Cs3RbBr4F4 (No. 38)
functional: HSE
V/N: 30.8 Å^3/atom

CaCu3Si3GeO12 (No. 148)
functional: GGA-PBEsol
V/N: 8.6 Å^3/atom

Ag2ZnIn2S5 (No. 8)
functional: PET-OMAD-S (machine-learned potential)
V/N: 22.8 Å^3/atom

HfZr2Co4Si4 (No. 44)
functional: r²SCAN
V/N: 13.8 Å^3/atom

Ti8TaWCo6 (No. 139)
functional: GGA-PBEsol
V/N: 13.5 Å^3/atom

CsSrCl3 (cesium strontium chloride) (No. 127)
functional: GGA-PBEsol
V/N: 34.1 Å^3/atom

FeIr3Ga2 (P4/mmm)
functional: GGA-PBEsol
V/N: 13.5 Å^3/atom

Y2O2Se (yttrium oxyselenide) (No. 139)
functional: GGA-PBEsol
V/N: 17.2 Å^3/atom

CsCl-type PdMg (No. 221)
functional: EAM (force field)
V/N: 18.0 Å^3/atom
measured: volume = 15.19 Å³/atom (diffraction)

InAu3 (No. 225)
functional: GGA-PBEsol
V/N: 18.0 Å^3/atom
measured: InAu3 (Pmmn): volume = 17.98 Å³/atom (diffraction)

MgCd3Zn2S6 (No. 157)
functional: HSE
V/N: 23.1 Å^3/atom

CsKLi2Cd2O4 (No. 8)
functional: vdW-DF-C09
V/N: 16.3 Å^3/atom

Zr2VCoCu2 (No. 12)
functional: r²SCAN
V/N: 14.9 Å^3/atom

Sc4RuCu (No. 123)
functional: r²SCAN
V/N: 20.1 Å^3/atom

Mn4Rh4CoIr3Si4 (No. 215)
functional: GGA-PBEsol
V/N: 12.8 Å^3/atom

BaSrTaNbO6 (F-43m)
functional: SevenNet-l3i5 (machine-learned potential)
V/N: 14.0 Å^3/atom

NbSe2 (niobium(IV) selenide) (No. 8)
functional: r2SCAN+D3(BJ)-ATM
V/N: 22.3 Å^3/atom
measured: NbSe2 (P-6m2): volume = 21.56 Å³/atom (diffraction)

Y10CdAg (I4/mmm)
functional: PET-MAD-S 1.6 (machine-learned potential)
V/N: 30.6 Å^3/atom

Ba2TeH2 (No. 139)
functional: PBE0
V/N: 26.8 Å^3/atom

ordered In0.2Al0.8Sb (No. 44)
functional: MACE-MPA-0+D3(BJ) (machine-learned potential)
V/N: 29.9 Å^3/atom

In2AlAs3 (P63mc)
functional: PET-OMat-S (machine-learned potential)
V/N: 27.5 Å^3/atom

Ag6BiSbS4Se4 (No. 1)
functional: r²SCAN
V/N: 26.1 Å^3/atom

FeRuCo8Cu6 (No. 69)
functional: SevenNet-0 (machine-learned potential)
V/N: 11.6 Å^3/atom

Y2CoNi3Ge4 (No. 115)
functional: r²SCAN
V/N: 15.7 Å^3/atom